Computed values

Q: What does r2SCAN+SOC give for Au<sub>2</sub>Al (space group Cmc2<sub>1</sub>, orthorhombic)?
A: The calculated band gap is 0.00 eV.
In the lab, Au2Al (phase not stated) shows a band gap of 0 eV (metallic, no gap).

Task: estimate the hybrid DFT (HSE06) result for NbW<sub>3</sub>Ti<sub>2</sub>C<sub>3</sub> (space group P3m1, trigonal) (at the lattice parameters of NbW<sub>3</sub>Mo<sub>2</sub>C<sub>3</sub>).
Answer: calculated band gap 0.00 eV

Task: estimate the GW (G0W0@r2SCAN) result for Ba<sub>2</sub>ZrSnO<sub>6</sub> (space group Fm-3m, cubic).
Answer: calculated band gap 6.17 eV
Measurements on BaZr0.5Sn0.5O3 (alloy, Pm-3m) find a band gap of 4.2 eV (UV-vis diffuse reflectance at room temperature).

Task: estimate the DSH result for Li<sub>2</sub>AlIrO<sub>4</sub> (space group P2/m, monoclinic) ((100) plane strained biaxially by -1%).
Answer: calculated band gap 4.82 eV

Task: estimate the HISS result for Zn2SeSF2 (space group P1).
Answer: calculated band gap 3.55 eV

Q: What does PBEsol+DMFT give for BaNiPF (space group P4/nmm, tetragonal) ((001) plane strained biaxially by +1.6%)?
A: The calculated band gap is 0.00 eV.

Q: What does HSEsol give for MoCuAl (space group Fmmm, orthorhombic)?
A: The calculated band gap is 0.00 eV.

Task: estimate the HISS result for Pd<sub>9</sub>Al<sub>2</sub>Cd (space group P-3m1, trigonal) (at the lattice parameters of Pd<sub>9</sub>CdIn<sub>2</sub>).
Answer: calculated band gap 0.00 eV